Calculated properties

According to DFT-r2SCAN, Zr4RuCu (Cmmm) (-1% biaxial strain in the (100) plane) has a unit-cell edge length a of 4.674 Å, a lattice constant b of 10.65 Å, a c-axis lattice parameter of 4.576 Å, a theoretical density of 7.717 g/cm3, an average nearest-neighbor distance ⟨d_NN⟩ of 2.806 Å and a minimum distance from Zr to its nearest neighbors of 2.801 Å.
At the DFT-r2SCAN level, SnSi3Ge4 (#156) (at a pressure of 1.5 GPa) shows a unit-cell edge length a of 3.986 Å, a c-axis lattice parameter of 13.17 Å, a theoretical density of 4.523 g/cm3, an average nearest-neighbor distance ⟨d_NN⟩ of 2.425 Å, a minimum distance from Si to its nearest neighbors of 2.396 Å and a longest Si–X distance (X = first-shell neighbor) of 2.586 Å.
According to DFT-r2SCAN, MgZnO2 (#12) (under uniaxial strain of -1% in the [010] direction) has a unit-cell edge length a of 9.961 Å, a lattice constant b of 2.968 Å, a c-axis lattice parameter of 5.198 Å, a theoretical density of 5.338 g/cm3, an average nearest-neighbor distance ⟨d_NN⟩ of 2.102 Å and a minimum distance from Mg to its nearest neighbors of 2.090 Å.
According to DFT-r2SCAN, Rb2Na2ThO4 (#12) has a unit-cell edge length a of 13.11 Å, a lattice constant b of 3.766 Å, a c-axis lattice parameter of 9.223 Å, a theoretical density of 4.837 g/cm3, an average nearest-neighbor distance ⟨d_NN⟩ of 2.423 Å and a lattice angle β of the conventional cell of 129.3 deg.
According to DFT-r2SCAN, AlB2N3 (I-4m2) (at 6 GPa) has a unit-cell edge length a of 2.695 Å, a c-axis lattice parameter of 11.83 Å, a theoretical density of 3.505 g/cm3, an average nearest-neighbor distance ⟨d_NN⟩ of 1.638 Å, a minimum distance from N to its nearest neighbors of 1.602 Å and a longest N–X distance (X = first-shell neighbor) of 1.610 Å.
At the DFT-HSE06 level, double perovskite MgLa2GeO6 shows a unit-cell edge length a of 5.514 Å, a c-axis lattice parameter of 13.29 Å, a theoretical density of 6.701 g/cm3 and an average nearest-neighbor distance ⟨d_NN⟩ of 2.013 Å.
According to DFT-HSE06, wolframite NiWO4 (+0.75% biaxial strain parallel to (010)) (remark: not the ground state) has a unit-cell edge length a of 4.649 Å, a lattice constant b of 5.636 Å, a c-axis lattice parameter of 4.939 Å, a theoretical density of 7.865 g/cm3, an average nearest-neighbor distance ⟨d_NN⟩ of 1.873 Å and a minimum distance from Ni to its nearest neighbors of 2.068 Å. In the lab, NiWO4 (P2/c) shows a = 4.599, b = 5.664, c = 4.91 Å (powder X-ray diffraction, on the paper's own axes).
According to HSE06+D3, S (#67) (at a pressure of 1.5 GPa) has a unit-cell edge length a of 3.802 Å, a lattice constant b of 9.536 Å, a c-axis lattice parameter of 5.029 Å, a theoretical density of 2.336 g/cm3, an average nearest-neighbor distance ⟨d_NN⟩ of 1.858 Å and a minimum distance from S to its nearest neighbors of 1.858 Å. Experiment gives S (α, Fddd) at ambient pressure a density of 2.06 g/cm³.
According to DFT-r2SCAN, tetragonal SiS2 (#122) has a unit-cell edge length a of 5.543 Å, a c-axis lattice parameter of 8.697 Å, a theoretical density of 2.292 g/cm3, an average nearest-neighbor distance ⟨d_NN⟩ of 2.136 Å, a minimum distance from Si to its nearest neighbors of 2.136 Å and a longest Si–X distance (X = first-shell neighbor) of 2.136 Å. Measurements on it find a = 5.42, c = 8.718 Å (diffraction). Measurements on SiS2 (Ibam) find a density of 2020 kg/m³ (298 K).
According to DFT-r2SCAN, BaTlO6I (P312) has a unit-cell edge length a of 5.574 Å, a c-axis lattice parameter of 5.606 Å, a theoretical density of 6.215 g/cm3 and an average nearest-neighbor distance ⟨d_NN⟩ of 2.025 Å.
At the DFT-r2SCAN level, Cu3Sn (#194) (+3% biaxial strain parallel to (11-20)) shows a unit-cell edge length a of 5.617 Å, a c-axis lattice parameter of 4.366 Å, a theoretical density of 8.905 g/cm3, an average nearest-neighbor distance ⟨d_NN⟩ of 2.594 Å, a minimum distance from Cu to its nearest neighbors of 2.557 Å and a longest Cu–X distance (X = first-shell neighbor) of 3.040 Å. In experiments on unstrained Cu3Sn (phase not stated), the density is 8.9 g/cm³ (298 K).
At the DFT-r2SCAN level, NbCrCo (#74) shows a unit-cell edge length a of 4.666 Å, a lattice constant b of 4.917 Å, a c-axis lattice parameter of 6.815 Å, a theoretical density of 8.660 g/cm3, an average nearest-neighbor distance ⟨d_NN⟩ of 2.500 Å and a minimum distance from Cr to its nearest neighbors of 2.333 Å.
At the DFT-r2SCAN level, Cu2CdSnS2Se2 (#42) shows a unit-cell edge length a of 8.071 Å, a lattice constant b of 8.078 Å, a c-axis lattice parameter of 11.20 Å, a theoretical density of 5.280 g/cm3 and an average nearest-neighbor distance ⟨d_NN⟩ of 2.387 Å.
At the DFT-r2SCAN level, Hf4CoMg (#123) shows a unit-cell edge length a of 3.167 Å, a c-axis lattice parameter of 12.01 Å, a theoretical density of 10.99 g/cm3, an average nearest-neighbor distance ⟨d_NN⟩ of 2.930 Å and a mean nearest-neighbour (NN) distance of magnesium for a coordination number of 12 of 3.194 Å.
At the r2SCAN+D3(BJ) level, alpha-Bi2SeO5 (-0.8% biaxial strain parallel to (100)) shows a unit-cell edge length a of 11.44 Å, a lattice constant b of 16.14 Å, a c-axis lattice parameter of 5.436 Å, a theoretical density of 7.636 g/cm3, an average nearest-neighbor distance ⟨d_NN⟩ of 1.926 Å and a minimum distance from O to its nearest neighbors of 1.696 Å. Experimentally, Bi2SeO5 (Aem2) has a = 11.425, b = 16.244, c = 5.487 Å (293 K, diffraction, on the paper's own axes).
At the DFT-r2SCAN level, In7N2P4As (#160) (under uniaxial strain of -2.25% in the [11-20] direction) shows a unit-cell edge length a of 4.020 Å, a c-axis lattice parameter of 69.63 Å, a theoretical density of 5.355 g/cm3, an average nearest-neighbor distance ⟨d_NN⟩ of 2.388 Å, a minimum distance from P to its nearest neighbors of 2.493 Å and a longest P–X distance (X = first-shell neighbor) of 2.549 Å.